SevenNet-0 (machine-learned potential) predicts that HfTaC2 (R-3m) has a volume per atom of 11.8 Å3/atom. mBJ gives NaCrO2 (C2/m) a m_h* (harmonic average over directions) of 2.969 m_e and a highest spin magnetic moment among all atomic sites of 2.727 μB. revPBE predicts that L10 NiFe (P4/mmm) has a net spin moment of 1.69 μB/atom. In the lab, Fe0.5Ni0.5 (alloy, Fm-3m) shows a saturation moment per atom of 1.56 μB (single crystal, 300 K, disordered, volume magnetization). DFT (PBE) gives a sheet of Mo2SSe3 (+1% uniaxial strain along a shortest lattice vector) (remark: doubtful) an ionisation energy of 5.32 eV. DFT (LDA) gives ZrGa3 (I4/mmm) (at the lattice parameters of TiGa3) a density of states N(E) averaged over approximately E_F ± 0.2 eV of 0.274 states/eV per atom and an average electron speed at the Fermi level of 7.273 10⁵ m/s. DFT (PBEsol) gives ordered NbAs0.25P0.75 (Cm) (+1.6% biaxial strain parallel to (100)) (remark: doubtful) a density of states N(E) averaged over approximately E_F ± 0.2 eV of 0.161 states/eV per atom. DFT (PBE) predicts that Hf2ZrV2S10 (R3m) has a net spin moment of 0.22 μB/atom. DFT (PBEsol) predicts that Li2SrSnS4 (I-42m) (pressure: 3 GPa) has a change in cell volume of -6.226 %. hybrid DFT (HSE06) gives cubic CeO2 (+0.5% biaxial strain parallel to (001)) a calculated min. direct gap of 3.703 eV. As measured, unstrained CeO2 (cubic fluorite, Fm-3m) has a smallest direct gap of 3.27 eV (powder, UV-vis absorption). PET-MAD-S 1.6 (machine-learned potential) predicts that 4H-ZnS (P63mc) (remark: without LO-TO splitting) has a top zone-centre optical mode of 334 cm^-1. In experiments on ZnS (F-43m), the highest zone-centre phonon is 277 cm⁻¹ (Raman scattering at room temperature). PET-OMat-S (machine-learned potential) predicts that TiMo6Al (Pm-3) (-1.5% uniaxial strain along [111]) has a ΔE vs. the undeformed cell of 2.636 meV/atom and a uniaxial stress (tension positive) of -3.526 GPa. PBE+D3(BJ) gives rock-salt BaTe (Fm-3m) a volume per atom of 42.4 Å3/atom. In experiments on it, the volume is 42.62 Å³/atom (diffraction). DFT (PBEsol) predicts that tetragonal BaTiO3 (P4mm) (remark: doubtful) has a m_h* (harmonic average over directions) of 1.172 m_e. DFT (PBEsol) predicts that SiGe5N8 (Pm) (-0.5% uniaxial strain along [010]) has an average electron effective mass of 0.29 m_e. PET-OMat-S (machine-learned potential) predicts that TaVCN (P31m) (+1.5% strain along [11-20], no Poisson relaxation) has a ΔE vs. the undeformed cell of 3.915 meV/atom and a uniaxial stress (tension positive) of 8.179 GPa. MACE-MPA-0 (machine-learned potential) gives B2Al3As3Sb2 (R3m) (remark: without LO-TO splitting) a top zone-centre optical mode of 495 cm^-1. PET-OMat-S (machine-learned potential) gives Ti4AlCN4 (R3m) a Voigt–Reuss–Hill shear modulus of 145.6 GPa, an aggregate Young's modulus Y (VRH) of 367.1 GPa, an elastic stiffness constant C11 of 461.2 GPa, an elastic stiffness constant C12 of 154.4 GPa, an elastic stiffness constant C13 of 149.6 GPa and an elastic stiffness constant C33 of 470.8 GPa. SevenNet-l3i5 (machine-learned potential) gives Ba3Ti2SnO9 (P4/mmm) (remark: without LO-TO splitting) a top zone-centre optical mode of 665 cm^-1. PET-MAD-S 1.6+D3(BJ) (machine-learned potential) predicts that Al2B4N5Sb (Amm2) has a heat of formation of -0.19 eV/atom. DFT (LDA) predicts that CdCuO2 (P4/mmm) has a density of states N(E) averaged over approximately E_F ± 0.2 eV of 0.185 states/eV per atom and an average electron speed at the Fermi level of 6.290 10⁵ m/s. DFT (LDA) gives ZrWS4 (P-6m2) (-1% biaxial strain parallel to (0001)) (remark: doubtful: the average over energy may be far from the value at the Fermi level itself, and can even change the other way) a density of states N(E) averaged over approximately E_F ± 0.2 eV of 0.194 states/eV per atom. DFT (PBE) gives ordered In0.5Al0.5N (P3m1) (at the lattice parameters of ScAlN2) a compression modulus of 190 GPa. PBE+D3(BJ) gives Ga3TeSe2 (Cm) (under biaxial strain of -3.6% in the (001) plane, other dimensions fixed) a m_h* (harmonic average over directions) of 0.175 m_e, a ΔE vs. the undeformed cell of 19.17 meV/atom and a mean in-plane stress σ_∥ (positive = tensile) of -3.467 GPa. vdW-DF-C09 gives AgFeO2 (Cmcm) (+3% uniaxial strain along [100]) a highest spin magnetic moment among all atomic sites of 3.813 μB. revPBE+D3(BJ) gives AgCu2Al3O6 (C2/m) (under biaxial strain of -1.5% in the (001) plane, other dimensions fixed) an average electron effective mass of 0.65 m_e. HSE06@PBE predicts that CsLuHf2O6 (Pmm2) has a calculated min. direct gap of 5.909 eV. DFT (PBEsol) gives PbMgSe2 (P3m1) a volume per atom of 31.5 Å3/atom. DFT (PBEsol) predicts that βII-Li3VO4 (pressure: 3 GPa) (remark: doubtful) has an average electron effective mass of 7.31 m_e. DFT (PBEsol) gives MnNiTe2 (R-3m) a unit-cell edge length a of 3.799 angstrom, a c lattice constant of 18.97 angstrom, a density of 7.746 g/cc and a mean nearest-neighbor separation of 2.672 angstrom. PBE+U gives trirutile Ta2VO6 a highest spin magnetic moment among all atomic sites of 2.610 μB. DFT (PBE) gives TiVCo2Si2 (Pmn21) (-1.5% biaxial strain parallel to (001)) a density of states N(E) averaged over approximately E_F ± 0.4 eV of 0.799 states/eV per atom, a ΔE vs. the undeformed cell of 6.075 meV/atom and a mean in-plane stress σ_∥ (positive = tensile) of -5.323 GPa. LDA (VWN) predicts that BN (Fmm2) (+2.4% [100] uniaxial strain) (remark: doubtful: it includes the strain energy of another functional's geometry) has a ΔE vs. the undeformed cell of 22.59 meV/atom.